When CrFeIr2 (space group #119) is calculated with r²SCAN, the atomic volume is 13.4 Å^3/atom.
We ran PBEsol on Pb4GeSn3 (space group #35) ([001] axis strained uniaxially by +2.4%) and found that its atomic volume is 36.6 Å^3/atom.
When SnSi3 (space group #156) (1 GPa) is calculated with PBEsol, the atomic volume is 22.9 Å^3/atom.
We ran r²SCAN on InGa (space group #187) and found that its atomic volume is 22.6 Å^3/atom.
We ran TM on Ti4Pt4SnSi3 (space group #215) and found that its atomic volume is 17.4 Å^3/atom.
When ZrTiSe4 (space group #10) (-1.5% (100) biaxial strain) is calculated with vdW-DF2, the atomic volume is 26.3 Å^3/atom. Experiment gives unstrained ZrTiSe4 (P2/m) a volume of 23.13 Å³/atom (diffraction).
When Ni3Cu2 (space group R-3m) (at 8 GPa) is calculated with EAM (force field), the atomic volume is 10.8 Å^3/atom.
We ran r²SCAN on Rb2NaAsBr2Cl4 (space group #139) and found that its atomic volume is 29.8 Å^3/atom.
When Sr2Pd3O5 (space group #65) is calculated with PET-OMat-S (machine-learned potential), the atomic volume is 14.7 Å^3/atom.
When Hf6TeSe3 (space group Amm2) is calculated with rVV10, the atomic volume is 23.1 Å^3/atom.
When ZrAl3 (zirconium trialuminide) (space group #166) is calculated with PBEsol, the atomic volume is 16.9 Å^3/atom. As measured, ZrAl3 (I4/mmm) has a volume of 17.28 Å³/atom (diffraction).
We ran HSE06 on Cu3SbTe4 (space group #121) and found that its atomic volume is 28.2 Å^3/atom.
When Hf4RhAg (space group P4/mmm) is calculated with HSEsol, the atomic volume is 19.3 Å^3/atom.
When AgRhS2 (space group #166) is calculated with HSE06, the atomic volume is 19.3 Å^3/atom.
When Ca2Ga3Al (space group #8) is calculated with HSE12, the atomic volume is 21.6 Å^3/atom.
We ran r²SCAN on CaFeO2 (space group #123) and found that its atomic volume is 11.8 Å^3/atom. Experiment gives it a volume of 12.69 Å³/atom (diffraction).
When HfScCu (space group P4/nmm) is calculated with r²SCAN, the atomic volume is 19.2 Å^3/atom.
We ran HSE06 on Ag2CdGeTe2Se2 (space group C2) (-0.75% biaxial strain in the (100) plane) and found that its atomic volume is 29.3 Å^3/atom.
When TiMo (space group Amm2) is calculated with BEEF-vdW, the atomic volume is 16.1 Å^3/atom.
When Si3Ge2Sn (space group #156) is calculated with SCAN+rVV10, the atomic volume is 22.8 Å^3/atom.
When Ca3Zr2TiN6 (space group #12) is calculated with HSE06, the atomic volume is 12.6 Å^3/atom.
When K5CuSbAs (space group #160) is calculated with r²SCAN, the atomic volume is 33.3 Å^3/atom.
We ran N12 on In3Ga4SbAs6 (space group #8) and found that its atomic volume is 25.6 Å^3/atom.
When HfTiGe2O8 (space group #82) is calculated with r2SCAN+D3(BJ)-ATM, the atomic volume is 9.8 Å^3/atom.